At the DFT (LDA) level, Ni2SnTi (space group Fm-3m, #225) shows a formation energy of -0.5 eV/atom. In experiments on it, the formation enthalpy is -187 kJ/mol (298 K, direct reaction calorimetry).